Simulation summary

EAM (force field) run on WTi4 in C2/m finished: volume per atom = 17.5 Å³/atom
PBEsol run on HfTi3Zn2 in P4mm finished: D(E) averaged from about 0.2 eV below to about 0.2 eV above E_F = 0.980 states/eV per atom, Voigt–Reuss–Hill shear modulus = 55.49 GPa, Young's modulus (Voigt–Reuss–Hill average) = 144.4 GPa, C11 = 183.5 GPa, C12 = 69.34 GPa, C13 = 110.5 GPa
rev-vdW-DF2 run on 2H-WS2 in P63/mmc, under 2 GPa finished: calculated VBM–CBM gap = 0.82 eV [measured: WS2 (2H, P63/mmc) at ambient pressure: band gap 1.35 eV]
PBEsol run on CrTiWN3 in P3m1 (remark: without LO-TO splitting) finished: highest Γ-point phonon frequency = 645 cm^-1
PBEsol run on NiSnGe in F-43m (remark: without LO-TO splitting) finished: highest Γ-point phonon frequency = 189 cm^-1
PBEsol0 run on LiRhTe2 in R-3m finished: calculated minimum vertical band gap = 2.148 eV
PBEsol run on YBiV2O8 in I-4m2 finished: calculated VBM–CBM gap = 2.66 eV [measured: Bi0.5Y0.5VO4 (alloy, I41/amd): band gap 2.7 eV (diffuse reflectance onset)]
PBEsol run on Mg4ZnSe5 in I-4m2 finished: calculated minimum vertical band gap = 2.128 eV
PBEsol run on CuBiS2 in R-3m finished: heat of formation = -0.21 eV atom⁻¹ [measured: CuBiS2 (Pnma): formation enthalpy -138.2 kJ/mol (298 K, EMF)]
AM05 run on Mn5Si in Cmmm, under 8 GPa finished: D(E) averaged from about 0.2 eV below to about 0.2 eV above E_F = 1.220 states/eV per atom, DOS spin polarization near E_F = 41.90 %, maximum local spin moment = 2.049 μ_B
r²SCAN+rVV10+SOC run on Mg2Zr2Al in I4/mmm finished: heat of formation = -0.22 eV atom⁻¹
r²SCAN run on WMoPt2 in P4/mmm (remark: without LO-TO splitting) finished: highest Γ-point phonon frequency = 220 cm^-1
r²SCAN run on stannite Cu2CdSiTe4, uniaxial strain ε = -2% along [100] finished: volume per atom = 27.9 Å³/atom
r²SCAN run on Cr4Te5Se3 in R3 finished: mass density = 6.498 g/cc, nearest-neighbor distance averaged over all atoms = 2.632 angstrom, a-axis lattice constant = 9.355 angstrom, length of lattice vector c = 10.96 angstrom, average bond length from Se to its 4 closest atoms = 2.699 angstrom, average bond length from Te to its 4 closest atoms = 2.795 angstrom
r²SCAN run on rhombohedral BaBiO3 in R-3 finished: volume per atom = 16.6 Å³/atom [measured: volume 16.52 Å³/atom (diffraction)]
OFR2 run on LaGaAl3 in I4mm finished: volume per atom = 20.3 Å³/atom
HSE06 run on Pb4CGe3 in P-4m2, (001) plane strained biaxially by -3% finished: volume per atom = 27.3 Å³/atom
MACE-MPA-0 (machine-learned potential) run on PtCu2Al in I-4m2 finished: Voigt–Reuss–Hill shear modulus = 51.98 GPa, Young's modulus (Voigt–Reuss–Hill average) = 140.6 GPa, C11 = 210.3 GPa, C12 = 122.2 GPa, C13 = 145.0 GPa, C33 = 181.7 GPa
PET-OMAD-S (machine-learned potential) run on BaCa2Bi2 in P-3m1 (remark: without LO-TO splitting) finished: highest Γ-point phonon frequency = 169 cm^-1
PBEsol run on wurtzite BeSe finished: ω_max(Γ) of the simulation cell = 567.9 cm^-1
r²SCAN run on Nb2Ta3V in R-3m finished: mass density = 12.07 g/cc, nearest-neighbor distance averaged over all atoms = 2.758 angstrom, a-axis lattice constant = 5.448 angstrom, length of lattice vector c = 12.52 angstrom, average bond length from V to its 6 closest atoms = 2.613 angstrom, average bond length from Ta to its 6 closest atoms = 2.687 angstrom
HSEsol run on Sn2WMoTe8 in P3m1 finished: calculated VBM–CBM gap = 0.00 eV
vdW-DF3-opt1 run on hcp Fe finished: frequency of the lowest Γ-point optical mode (negative values denote imaginary frequencies) = 249.7 cm^-1
PBEsol run on InGaZnO4 in R3m, +0.75% uniaxial strain along [1-100] finished: E_strain = 0.321 meV/atom, uniaxial stress (tension positive) = 1.169 GPa
PBEsol run on LaZnPO in R-3m finished: volume per atom = 17.9 Å³/atom
CHGNet 0.3.0 (machine-learned potential) run on Pb4CdSTe4 in R-3m, at 2 GPa finished: volume per atom = 30.9 Å³/atom
r²SCAN run on CdTe, under 1 GPa finished: Poisson's ratio ν_H in the Hill approximation = 0.360, v_L (polycrystal) = 3.302 km/s, transverse elastic wave velocity in the polycrystal = 1.543 km/s, θ_D from the mean sound velocity = 159.0 K [measured: CdTe (cubic, F-43m) at ambient pressure: Debye temperature 162 K (300 K); CdTe (zincblende, F-43m) at ambient pressure: Poisson's ratio 0.41, longitudinal speed of sound 3.4 km/s (300 K), transverse speed of sound 1.7 km/s (300 K)]
PBEsol run on Al3P2As in Cm finished: heat of formation = -0.53 eV atom⁻¹
PBEsol run on cubic BaPbO3 in Pm-3m finished: volume per atom = 15.9 Å³/atom [measured: BaPbO3 (C2/m): volume 15.47 Å³/atom (diffraction)]
PET-OMAD-S (machine-learned potential) run on Ga2Al3P3Sb2 in Imm2 finished: volume per atom = 23.4 Å³/atom
PBEsol run on K2NiF4-type Ca2SiO4, applied [001]–[100] shear of +4.5% (remark: without LO-TO splitting) finished: highest Γ-point phonon frequency = 737 cm^-1
r²SCAN run on Na2NiPd2Se4 in Fmmm (remark: doubtful) finished: orientationally averaged effective hole mass (harmonic average) = 1.043 m_e